When rhombohedral Bi<sub>2</sub>GeTe<sub>4</sub> in R-3m is calculated with vdW-DF3-opt2, the computed energy gap is 0.5 eV. Measurements on it find a band gap of 0.18 eV.
We ran DD-r2SCANH with spin-orbit coupling on rhombohedral Sr<sub>7</sub>Sn(BO<sub>3</sub>)<sub>6</sub> in R-3 and found that its computed energy gap is 7.6 eV.
When rhombohedral CdGaSbS in R3m is calculated with HSE06, the computed energy gap is 0.9 eV.
We ran HSE06 on trigonal CaMg<sub>2</sub>P<sub>2</sub> in P-3m1 and found that its computed energy gap is 2.1 eV.
We ran HSEsol on tetragonal AgIn<sub>3</sub>Sb<sub>2</sub>Te<sub>2</sub> in P-4m2 and found that its computed energy gap is 0.5 eV.
We ran r²SCAN on orthorhombic ThRu<sub>2</sub>B<sub>2</sub> in Fddd and found that its computed energy gap is 0.0 eV.
When LiSrLaF6 in P3 is calculated with HSE06, the computed energy gap is 9.7 eV.
When tetragonal Sr<sub>2</sub>Ca<sub>2</sub>As<sub>2</sub>O in I4/mmm is calculated with DD-r2SCANH with spin-orbit coupling, the computed energy gap is 2.1 eV.
When orthorhombic Sr<sub>3</sub>MoO<sub>6</sub> in Cmc2<sub>1</sub> is calculated with HSE06, the computed energy gap is 2.8 eV.
We ran HSE06 on trigonal WSeS in P-3m1 and found that its computed energy gap is 1.4 eV. In experiments on WSeS (P3m1), the optical gap is 1.89 eV (film, 1 layer, 4 K, reflectance contrast and photoluminescence).
We ran r2SCAN+rVV10 on orthorhombic InSbTe<sub>3</sub> in Cmc2<sub>1</sub> and found that its computed energy gap is 0.8 eV.
When rhombohedral In<sub>3</sub>Te in R-3m is calculated with r2SCAN+rVV10, the computed energy gap is 0.0 eV.
When monoclinic La<sub>3</sub>B<sub>2</sub>N<sub>3</sub> in P2/m is calculated with r²SCAN, the computed energy gap is 0.0 eV.
We ran HSE06 on orthorhombic MgZn<sub>2</sub>Te<sub>3</sub> in Imm2 and found that its computed energy gap is 2.5 eV.
We ran HSE06 on orthorhombic Hf<sub>2</sub>O(PO<sub>4</sub>)<sub>2</sub> in Cmce and found that its computed energy gap is 6.7 eV.
We ran HSE06 on orthorhombic NaAl<sub>5</sub>Ti<sub>2</sub>O<sub>12</sub> in Pbam and found that its computed energy gap is 4.5 eV.
When La(CN2)Cl in P21/m is calculated with r2SCANh, the computed energy gap is 4.5 eV.
When CsSmSiS4 in P212121 is calculated with HSE06 (remark: 4f levels left out), the computed energy gap is 3.8 eV.
We ran r²SCAN on NdBiO3 in R3c (remark: 4f levels left out) and found that its computed energy gap is 3.6 eV.
When triclinic K<sub>4</sub>MgMo<sub>3</sub>O<sub>12</sub> in P-1 is calculated with HSE06, the computed energy gap is 5.9 eV.
When tetragonal CuAl<sub>3</sub>P<sub>2</sub>Se<sub>2</sub> in P-4m2 is calculated with HSE06, the computed energy gap is 1.9 eV.
We ran r²SCAN on TiCrAs in P-62m and found that its computed energy gap is 0.0 eV.
When trigonal Gd<sub>2</sub>O<sub>2</sub>Se in P-3m1 is calculated with r²SCAN, the computed energy gap is 2.5 eV. As measured, Gd2O2Se (P-3m1) has an optical gap of 3.6 eV (roughly, at an unstated temperature, on a powder).
When monoclinic SiSeS in P2<sub>1</sub>/c is calculated with DD-r2SCANH with spin-orbit coupling, the computed energy gap is 4.2 eV.
We ran an optimally tuned hybrid with spin-orbit coupling on wurtzite ZnS in P63mc and found that its computed energy gap is 4.1 eV. As measured, it has a band gap of 3.87 eV.
When orthorhombic Sm<sub>2</sub>Co<sub>3</sub>Ga<sub>9</sub> in Cmcm is calculated with r²SCAN (remark: 4f levels left out), the computed energy gap is 0.0 eV.
We ran HSE06 on Mg2CdZn2Se5 in Cmc21 and found that its computed energy gap is 2.8 eV.
We ran QSGW on orthorhombic SnWO<sub>4</sub> and found that its computed energy gap is 3.0 eV. Experiment gives SnWO4 (Pnna) a band gap of 1.7 eV (α, approximate).
When Hf3SnO8 in P2 is calculated with TASK, the computed energy gap is 5.2 eV.
When rhombohedral AlAsO<sub>3</sub> in R-3 is calculated with r2SCAN+rVV10, the computed energy gap is 4.2 eV.
We ran HSE06 on Ag2GeS3 in P21/c and found that its computed energy gap is 2.1 eV. Experiment gives Ag2GeS3 (Cmc21) a band gap of 1.98 eV (optical absorption edge).
We ran HSE06 on tetragonal ZnGa<sub>2</sub>GeN<sub>4</sub> in I-42m and found that its computed energy gap is 3.0 eV. When ZnGa2GeN4 (alloy, P63mc) is measured, the band gap is 3.02 eV.